TaZnNi (P6₃/mmc) by PBEsol+DMFT => theoretical bandgap energy 0.00 eV
HfZrSi (P4/nmm), on the lattice of HfTiSi by HSE06 hybrid DFT => theoretical bandgap energy 0.00 eV
Sc2InGaN4 (R-3m) by MS1 => theoretical bandgap energy 2.19 eV
Hf₂Ti₂O (P4/mmm), +1% uniaxial strain along [110] by rSCAN => theoretical bandgap energy 0.00 eV
Mn2AlB2 MAB phase (Cmmm), -1% uniaxial strain along [100] by HSE06 hybrid DFT => theoretical bandgap energy 0.00 eV [experimental value: unstrained Mn2AlB2 (Cmmm): band gap = 0 eV (metallic, no gap)]
La₄Au₂Zn₃Ag₃ (Fmm2) by r2SCAN+D3(BJ)-ATM => theoretical bandgap energy 0.00 eV
Sc3In2AgSe8 (R3m) by DD-RSH-CAM+SOC => theoretical bandgap energy 0.82 eV
eta-AuSn₄ (Ccce), -0.8% uniaxial strain along [001] by HSE12+SOC => theoretical bandgap energy 0.00 eV
RbAlPH (P6₃mc), +3% biaxial strain in the (0001) plane, other dimensions held by B3LYP+SOC => theoretical bandgap energy 3.42 eV
Sr₂AlO₄ (I4/mmm) by AM05 => theoretical bandgap energy 0.00 eV
BaLuO6Br (P312), at 3 GPa by HSE03 => theoretical bandgap energy 2.76 eV
AgAu (P4/nmm) by HSE06 hybrid DFT => theoretical bandgap energy 0.00 eV
IrGe₂ (Fm3̄m) by DFT-LDA => theoretical bandgap energy 0.00 eV
GeSi₃C₃Sn (R3m) by r2SCAN meta-GGA => theoretical bandgap energy 0.00 eV
CuCdGaSe3 (Cm) by B3LYP => theoretical bandgap energy 1.08 eV
MgTe (R3̄m), +1% biaxial strain in the (0001) plane by rev-vdW-DF2 => theoretical bandgap energy 1.93 eV [experimental value: unstrained MgTe (F-43m): band gap = 3.6 eV]
Hf₂V₃Cr (R3̄m) by HSE12s => theoretical bandgap energy 0.00 eV
Mg₅S₄Se (I4/mmm) by HISS => theoretical bandgap energy 4.10 eV
Mn₃CdN (Pm3̄m), on the lattice of Mn3ZnN by PBEsol+DMFT => theoretical bandgap energy 0.00 eV
In₂GaAsSb₂ (P4̄m2) by DFT-LDA => theoretical bandgap energy 0.00 eV
GeGaSbSe (P3m1) by HSE06+D3(BJ) => theoretical bandgap energy 0.49 eV
MgCd₂Zn₃Te₆ (P3m1) by B3LYP => theoretical bandgap energy 1.84 eV
CoC₂N₂S₂ (P1̄) by evGW0@r2SCAN => theoretical bandgap energy 1.94 eV [experimental value: CoC2N2S2 (C2/m): band gap = 3.2 eV (powder, diffuse reflectance)]
Pb₅S₃Se₂ (R3̄m) by HSE06 hybrid DFT => theoretical bandgap energy 0.80 eV